crystal & symmetry & case & functional & remark & bulk modulus [GPa] & expt. \\
\hline
ordered PbSe0.5S0.5 & R-3m & (1,1) superlattice & PBEsol & - & 57 & - \\
Zr6Si2BC & Amm2 & (2,2) superlattice & PET-OMat-S (machine-learned potential) & - & 137 & - \\
Mg2Rh2Ga3 & C2/m & - & PET-OMat-S (machine-learned potential) & - & 83 & - \\
wurtzite ZnO & - & - & PBEsol & - & 145 & bulk modulus 144 GPa (wurtzite (B4), ultrasonic pulse technique) \\
ordered Zn0.5Cd0.5Se & P3m1 & (3,3) superlattice & Stillinger-Weber (force field) & - & 60 & - \\
TlRbLi2TeSe & Pmm2 & (3,3) superlattice & MACE-MPA-0 (machine-learned potential) & - & 17 & - \\
Pt2Pd2Ni2AlGa & Pmmm & (1,1) superlattice & PET-OMat-S (machine-learned potential) & - & 183 & - \\
TiTaCu & P4/nmm & - & EAM (force field) & - & 107 & - \\
Mg2Cd2CoCu3 & P4/mmm & 2 + 2 superlattice & LDA & doubtful & 107 & - \\
Ca2SiGeO6 & R-3m & (2,2) superlattice & MACE-MPA-0 (machine-learned potential) & - & 179 & - \\
Sc6In2CN & P4/mmm & 1 + 1 superlattice & MACE-MPA-0 (machine-learned potential) & - & 97 & - \\
Mn2Pd4SiGe & Amm2 & 1 + 1 superlattice & MACE-MPA-0 (machine-learned potential) & - & 125 & - \\
AgAuZnGeTe4 & P2 & (2,2) superlattice & PET-OMat-S (machine-learned potential) & - & 43 & - \\
CaMg2Se3 & P-3m1 & - & PET-OMat-S+D3(BJ) (machine-learned potential) & - & 62 & - \\
CaCdSi2O6 & P4/mmm & (1,1) superlattice & PBEsol & - & 239 & - \\
GeSe2 & I-42d & - & PBEsol & - & 19 & - \\
Si2SnGe & P-4m2 & 3 + 3 superlattice & PBEsol & - & 69 & - \\
wurtzite AlN & P63mc & - & PBEsol & - & 202 & bulk modulus 210 GPa (wurtzite, 300 K) \\
TiMnCo4Sn2 & P4/mmm & (1,1) superlattice & r2SCAN & - & 172 & - \\
InB2 & P6/mmm & - & PBEsol & - & 124 & - \\
TiMoCu & P4/nmm & - & EAM (force field) & - & 141 & - \\
PdPtNi6 & P-6m2 & (1,1) superlattice & EAM (force field) & - & 182 & - \\
Pd3Pt3Cu4 & P2/m & (1,1) superlattice & PBEsol & - & 215 & - \\
PdAuSn8 & C222 & (1,1) superlattice & PET-MAD-S 1.6 (machine-learned potential) & - & 54 & - \\
zinc-blende ZnSe & F-43m & - & r2SCAN & - & 66 & bulk modulus 64.57 GPa \\
Ti4Ni3Pt3 & C2/m & 2 + 2 superlattice & MACE-MPA-0 (machine-learned potential) & - & 148 & - \\
Zr2Mn2Zn6CuHg & R3m & 1 + 1 superlattice & SevenNet-l3i5 (machine-learned potential) & - & 91 & - \\
Ba4GeP & P4/mmm & - & HSE06 & - & 27 & - \\
TiTaRe2Mo2 & Imm2 & 1 + 1 superlattice & PET-OMAD-S (machine-learned potential) & - & 243 & - \\
Ta2WFe & P4/mmm & - & MACE-MPA-0 (machine-learned potential) & - & 282 & - \\
SrCaGe2N2 & P4mm & 1 + 1 superlattice & r2SCAN & - & 78 & - \\
Hf2ZnN & Cmcm & - & PET-OMat-S (machine-learned potential) & - & 151 & - \\